Computed values

Compound, Symmetry, System, Functional, Remark, Computed smallest direct gap [eV], experiment
Sn4S2SeTe, Pm, -, PBE0@PBE, -, 1.819, -
PtAsF, -, 2D sheet, HSE06, -, 3.046, -
rock-salt AgCl, Fm-3m, -, RPBE, -, 3.001, smallest direct gap 5.15 eV
MoZnCa₂O₆, "I4/m, No. 87", at the lattice parameters of Sr₂ZnMoO₆, GGA-PBEsol, -, 2.180, -
SiWO5, I4mm, at 3 GPa, HSE06@PBE, -, 3.522, -
TiSnBa₂O₆, "P4mm, No. 99", P4mm starting geometry, HSE06, -, 4.628, -
AlIn₂Sb₃, "I-4m2, No. 119", +1% (001) biaxial strain, GGA-PBEsol, -, 0.161, -
MoW₃S₅Se₃, "P3m1, No. 156", -, HSE06, -, 1.621, -
ordered GaP₀.₅As₀.₅, "Pmn2₁, No. 31", -, r²SCAN, -, 1.565, "GaP0.5As0.5 (alloy, F-43m): smallest direct gap 2.04 eV (polycrystal, 1e+17 carriers per cm³, 300 K, electroreflectance)"
LuScSi2O7, C2, -, r²SCAN, -, 5.498, -
hexagonal Rb₃Sb, "P6₃/mmc, No. 194", -, HSE06@PBE, -, 0.746, "Rb3Sb (cubic, Li3Bi type, Fm-3m): band gap 1.0 eV (p-type)"
SiO₂, "C222₁, No. 20", -, PBE0@PBE, -, 8.296, "SiO2 (P42/mnm): optical gap 8.75 eV (single crystal, 290 K, optical absorption threshold)"
Rb4GaVF12, P-3m1, +3% uniaxial strain along [0001], r²SCAN+D3(BJ), -, 1.152, -
Al₂Sc₂YN₅, "R3m, No. 160", -, GGA-PBE, -, 1.328, -
AlGaIn₂N₄, "P3m1, No. 156", uniaxially strained by -2.4% along [0001], GGA-PBEsol, -, 0.561, -
Zn₂CdS₂Te, "Imm2, No. 44", -, GGA-PBEsol, -, 0.486, -
Al₂InScN₄, "I-4, No. 82", uniaxially strained by -2.4% along [001], HSE06, -, 4.060, -
MgZnHgTe3, Imm2, -2% biaxial strain in the (001) plane, PBE0@PBE, -, 2.139, -
MoWS₃Te, "P3m1, No. 156", -1.5% (0001) biaxial strain, vdW-DF-cx, -, 1.069, -
BiSbSeTe₂, "Cm, No. 8", -, r²SCAN+rVV10, -, 0.424, -
InLiTe₂, "R3m, No. 160", "(0001) biaxial strain, ε∥ = +2%, ε⊥ = 0", mBJ, -, 0.544, "unstrained InLiTe2 (chalcopyrite, I-42d): band gap 1.46 eV"
Ga₃P₂As, "Cc, No. 9", -1% (001) biaxial strain, LDA, -, 1.222, -
In2B3N5, Fmm2, at 1.5 GPa, HSE06@PBE, -, 3.572, -
VNbLi₂F₆, "R3, No. 146", strained +3.38% in shear between [0001] and [11-20], GW (G₀W₀@PBE), doubtful, 0.785, -